Computed values

BiSb3S6, sheet / HSE06 / valence band maximum below the vacuum level: 6.16 eV
cubic CoPb [Pm$\bar{3}$m] / WC / enthalpy of formation: 0.55 eV per atom
rhombohedral Sc$_{2}$BiAlO$_{6}$ [R3] / r2SCANh / calculated bandgap: 3.89 eV
tetragonal Ba-122, +2% [110] uniaxial strain / PBE (remark: doubtful) / avg. transverse strain ε$_{T}$: -0.600 %
BaSrTiHfO6 [I-4], +1% biaxial strain in the (110) plane / PBEsol / elastic strain energy: 2.738 meV/atom / avg. in-plane stress (+ = tension): 3.554 GPa
trigonal Pb$_{2}$MgS$_{2}$Se [P$\bar{3}$m1], +3% (0001) biaxial strain / PBEsol / unit cell dimension a: 4.154 Å / lattice parameter c: 9.804 Å / volumetric mass density: 6.593 g/cm³ / mean NN distance: 2.861 Å / minimum first-shell distance around Pb: 2.973 Å / longest Pb bond length in the first coordination shell: 3.018 Å
CuAu-ordered InGaP$_{2}$ [P$\bar{4}$m2] / PBE+D3(BJ) / mean atomic volume: 23.1 Å³ per atom
monoclinic Al$_{2}$Ga$_{2}$P$_{3}$As [Pm] / PBEsol / mean atomic volume: 20.9 Å³ per atom
hexagonal GdAgPb [P6$_{3}$/mmc] / SevenNet-l3i5 (machine-learned potential) / elastic stiffness coefficient c$_{44}$: 23.26 GPa / Poisson's ratio ν$_{H}$ in the Hill approximation: 0.333 / polycrystalline longitudinal elastic wave velocity v$_{l}$: 2.967 km/s / speed of sound (shear waves, polycrystal): 1.485 km/s / Debye temperature from elastic constants: 168.2 K
α-magnesium antimonide / r²SCAN / unit cell dimension a: 4.567 Å / lattice parameter c: 7.244 Å / volumetric mass density: 4.016 g/cm³ / mean NN distance: 2.879 Å; vs lab value: a = 4.573, c = 7.229 Å (D5_2), density = 4.088 g/cm³ (298 K)
rhombohedral SnSi$_{3}$ [R3m], +1.5% [0001] uniaxial strain / RPBE / mean atomic volume: 25.0 Å³ per atom
tetragonal VCd$_{2}$Ge [P4/mmm] / PBE / near-Fermi-level density of states (DOS, window half-width ≈ 0.2 eV): 0.936 states/eV per atom / mean magnitude of the group velocity on the Fermi surface: 3.319 10⁵ m/s / spin polarization around the Fermi energy: 60.09 % / highest spin moment of any atom: 2.076 Bohr magnetons
tetragonal Hf$_{2}$AgCd [P4mm], +1.5% (001) biaxial strain / PBEsol / near-Fermi-level density of states (DOS, window half-width ≈ 0.2 eV): 0.328 states/eV per atom / mean magnitude of the group velocity on the Fermi surface: 5.312 10⁵ m/s / elastic strain energy: 2.314 meV/atom / avg. in-plane stress (+ = tension): 1.409 GPa
hexagonal TaWCo$_{6}$ [P$\bar{6}$m2], +1.5% (11$\bar{2}$0) biaxial strain / PBEsol / near-Fermi-level density of states (DOS, window half-width ≈ 0.2 eV): 0.984 states/eV per atom / elastic strain energy: 8.870 meV/atom / avg. in-plane stress (+ = tension): 8.092 GPa
CuPt-ordered InGaSb2 [R3m], at 2 GPa / PBE / lowest q = 0 optical phonon frequency ν$_{opt}$ (minus sign if imaginary): 34.36 cm-1
TiO2 [P6222], -4.5% biaxial strain in the (11-20) plane / Buckingham (force field) / elastic strain energy: 14.09 meV/atom / avg. in-plane stress (+ = tension): -2.168 GPa
tetragonal Ba$_{2}$LiScO$_{4}$ [P4/mmm], -1% (001) biaxial strain / PBEsol / mean atomic volume: 16.6 Å³ per atom
hexagonal ZrNbN$_{2}$ [P$\bar{6}$m2], +4.5% [11$\bar{2}$0] uniaxial strain / PET-OMat-S (machine-learned potential) / elastic strain energy: 26.93 meV/atom / uniaxial stress (+ tensile, − compressive): 15.82 GPa
rhombohedral Zr$_{3}$HfO$_{8}$ [R$\bar{3}$m] / PBEsol / calculated bandgap: 3.36 eV
InGaTe$_{2}$, 2D form / HSE06@PBE / valence band maximum below the vacuum level: 5.75 eV
cubic AgCu$_{2}$Ti [F$\bar{4}$3m] / SevenNet-0 (machine-learned potential) / mean atomic volume: 14.7 Å³ per atom
hexagonal rhenium trioxide [P6$_{3}$22], +3% equibiaxial strain in (0001), other strain components zero / PBEsol / mean NN distance: 1.909 Å / minimum first-shell distance around Re: 1.909 Å / longest Re bond length in the first coordination shell: 1.909 Å
hexagonal WMo$_{3}$Te$_{8}$ [P$\bar{6}$m2] / HSE06@PBE / calculated bandgap: 1.12 eV
HgCdSTe [P3m1], +1.5% uniaxial strain along [11-20] / LDA / lowest q = 0 optical phonon frequency ν$_{opt}$ (minus sign if imaginary): 19.62 cm-1
Hf$_{2}$TiS$_{6}$, 2D form, cell parameters taken from Hf$_{2}$ZrS$_{6}$ / PBEsol / hole effective mass (harmonic mean over directions): 0.215 m_0
WSSe [P-6m2], +1% biaxial strain in the (0001) plane / r²SCAN / electron effective mass m*: 0.43 m_0
hexagonal Ti$_{3}$V$_{3}$GeSi$_{2}$ [P$\bar{6}$2m] / MACE-MPA-0 (machine-learned potential) (remark: without LO-TO splitting) / maximum zone-center phonon frequency (no LO-TO splitting): 366 cm-1
monoclinic MgFe$_{3}$Hg$_{3}$O$_{8}$ [C2/m] / r²SCAN / highest spin moment of any atom: 4.030 Bohr magnetons
GaSe [P-6m2] / PBE0 / calculated minimum vertical band gap: 2.312 eV; vs lab value: smallest direct gap = 2.03 eV (ε, single crystal, 300 K, from excitonic lineshape fit to absorption edge, E perpendicular to c, optical absorption)
cubic Be$_{4}$TeSe$_{7}$ [F$\bar{4}$3m] / PBE / mean atomic volume: 24.5 Å³ per atom
rock-salt strontium selenide [Fm$\bar{3}$m] / PBE0@PBE / calculated bandgap: 3.78 eV; vs lab value: band gap = 3.81 eV (NaCl type, single crystal, 2 K, indirect, X conduction band to Gamma valence band)
cubic cadmium selenide [F$\bar{4}$3m] / Stillinger-Weber (force field) / Hill shear modulus: 31.25 GPa / aggregate Young's modulus Y (VRH): 78.48 GPa / elastic stiffness coefficient c$_{11}$: 87.50 GPa / elastic stiffness coefficient c$_{12}$: 36.53 GPa / elastic stiffness coefficient c$_{44}$: 35.82 GPa; vs lab value: CdSe (F-43m): Young's modulus = 53 GPa (film, on GaSb (211)B substrate, nanoindentation); CdSe (P63mc): shear modulus = 15.29 GPa (polycrystal, 295 K, from pulse-echo speeds of sound)